Computed values

YSc4InN6 (space group C2/m) was studied in DFT (r2SCAN), where its volume equals 12.2 A^3/atom.
Co2 Pd1 Pt1 (space group Cmmm) was studied in PET-OMat-S (machine-learned potential), where its volume equals 13.4 A^3/atom.
TiVGeSi3 (space group C2) (-1.6% uniaxial strain along [001]) was studied in PET-MAD-S 1.6 (machine-learned potential), where its volume equals 13.5 A^3/atom.
Within vdW-DF-cx, In4PAs3 (space group Pmm2) is found to have a volume of 28.4 A^3/atom.
D022 TaAl$_3$ (under uniaxial strain of -2% in the [001] direction) was studied in DFT (LDA), where its volume equals 15.1 A^3/atom. In experiments on unstrained TaAl3 (I4/mmm), the volume is 15.75 Å³/atom (293 K, diffraction).
Al1 N4 Sc3 (space group Cm) was studied in optB88-vdW, where its volume equals 12.7 A^3/atom.
SnPbSi2Ge4 (space group Fmm2) (-1.5% biaxial strain in the (001) plane) was studied in DFT (LDA), where its volume equals 23.8 A^3/atom.
C1 Ge6 Si5 (space group P3m1) was studied in DFT (PBEsol), where its volume equals 19.7 A^3/atom.
Within DFT (PBE), Ge2 S3 Sn1 (space group I4/mmm) is found to have a volume of 21.8 A^3/atom.
Within SevenNet-l3i5+D3(BJ) (machine-learned potential), Ag1 Cl6 Cs2 Ga1 (space group P$\bar{3}$m1) (under uniaxial strain of +2.4% in the [0001] direction) is found to have a volume of 29.6 A^3/atom.
Within non-SCC DFTB (tight binding), O2 Si1 (space group C2) (at a pressure of 10 GPa) is found to have a volume of 12.4 A^3/atom. As measured, O2 Si1 (P3221) at ambient pressure has a volume of 12.57 Å³/atom (diffraction).
Within DFT (r2SCAN), Ag2 Al3 (space group P$\bar{3}$m1) is found to have a volume of 17.6 A^3/atom.
TiGeO4 (space group Cmmm) (at 5 GPa) was studied in DFT (PBEsol), where its volume equals 9.7 A^3/atom.
Within DFT (PBE), Ir1 Pt3 Si4 (space group Pm) is found to have a volume of 15.1 A^3/atom.
Within MEAM (force field), MnFe2CoNi8 (space group Pmm2) (-2.4% uniaxial strain along [010]) is found to have a volume of 11.2 A^3/atom.
Within DFT (PBE), La1 Li1 O9 Sn3 Sr1 (space group P3m1) is found to have a volume of 13.7 A^3/atom.
Within DFT (PBE), Hf1 N5 Nb2 V1 Zr1 (space group Imm2) is found to have a volume of 10.9 A^3/atom.
LaNi2P2 (space group I4/mmm) was studied in DFT (PBE), where its volume equals 15.5 A^3/atom. In the lab, LaNi2P2 (I4/mmm) shows a volume of 15.47 Å³/atom (diffraction).
Cd1 I6 Pb2 (space group P3m1) was studied in SevenNet-l3i5+D3(BJ) (machine-learned potential), where its volume equals 39.4 A^3/atom.
Within DFT (PBE), Si1 Sn1 (space group P6$_3$mc) (under uniaxial strain of +1% in the [1$\bar{1}$00] direction) is found to have a volume of 28.3 A^3/atom.
bronze-phase TiO$_2$ was studied in DFT (PBEsol), where its volume equals 11.8 A^3/atom. When TiO2 (P42/mnm) is measured, the volume is 10.41 Å³/atom (diffraction).
I1 K1 (space group Fm$\bar{3}$m) was studied in TPSS, where its volume equals 47.3 A^3/atom. As measured, it has a volume of 44.09 Å³/atom (diffraction).
Ge1 S1 (space group R3m) (under biaxial strain of +1.5% in the (0001) plane) was studied in DFT (LDA), where its volume equals 19.1 A^3/atom. Experimentally, unstrained Ge1 S1 (Pnma) has a volume of 20.48 Å³/atom (diffraction).
Within DFT (LDA), Al3 Ga1 In1 N5 (space group R3m) is found to have a volume of 9.1 A^3/atom.